triclinic Hf3GeO8 [P-1, No. 2]; DFT-HSE06; calculated smallest direct band-gap energy E_g,dir: 5.45 eV; calculated electronic band gap E_g with SOC included: 5.35 eV
tetragonal CoNbO4 [I4_1md, No. 109]; DFT-HSE06; calculated smallest direct band-gap energy E_g,dir: 3.47 eV
monoclinic CaLaGa3OS6 [P2_1, No. 4]; DFT-HSE06; calculated smallest direct band-gap energy E_g,dir: 3.86 eV; calculated electronic band gap E_g with SOC included: 3.82 eV; density: 3.75 g/cm3; E_compound − E_competing phases: -7 meV atom⁻¹
Ba2AlTaO6 [P-3m1]; DFT-HSE06; calculated smallest direct band-gap energy E_g,dir: 5.00 eV; calculated electronic band gap E_g with SOC included: 4.98 eV; density: 7.35 g/cm3; E_compound − E_competing phases: 20 meV atom⁻¹
trigonal cadmium dichloride [P-3m1, No. 164]; DFT-HSE06; calculated smallest direct band-gap energy E_g,dir: 5.13 eV; vs experiment: CdCl2 (R-3m): band gap 6.4 eV (single crystal, near-normal-incidence reflectance)
monoclinic SmTiO2N [P2_1, No. 4]; DFT-HSE06 (remark: 4f levels left out); calculated smallest direct band-gap energy E_g,dir: 3.01 eV
orthorhombic ScSeCl [Pmmn, No. 59]; r²SCAN+D4; calculated smallest direct band-gap energy E_g,dir: 1.77 eV
tetragonal CaMgSnS4 [P4_122, No. 91]; DFT-HSE06; calculated smallest direct band-gap energy E_g,dir: 2.65 eV
Ba2SrTi2O7 [R-3m]; DFT-HSE06; calculated smallest direct band-gap energy E_g,dir: 5.16 eV; calculated electronic band gap E_g with SOC included: 5.13 eV
orthorhombic Cu2WO4 [Pbcn, No. 60]; DFT-HSE06; calculated smallest direct band-gap energy E_g,dir: 3.01 eV; vs experiment: Cu2WO4 (P1): band gap 1.97 eV (powder, diffuse reflectance)
orthorhombic Na2B4N5H [Pnma, No. 62]; DFT-HSE06; calculated smallest direct band-gap energy E_g,dir: 4.03 eV
trigonal LiLaTe2 [P3m1, No. 156]; DFT-HSE06; calculated smallest direct band-gap energy E_g,dir: 2.73 eV; calculated electronic band gap E_g with SOC included: 2.00 eV